{"formula": "CuAlS2", "sg": "R3m", "xc": "PBE0", "calculated E_g^dir [eV]": 1.557, "50th-percentile optical transition energy [eV]": 7.819, "experiment": "CuAlS2 (I-42d): band gap = 3.49 eV (300 K, optical)"}
{"formula": "TiNbMo6 intermetallic", "sg": "P4/mmm", "case": "+4.5% shear deformation between [110] and [001]", "xc": "MACE-MPA-0 (machine-learned potential)", "strain energy [meV/atom]": 7.003, "shear stress [GPa]": 3.179}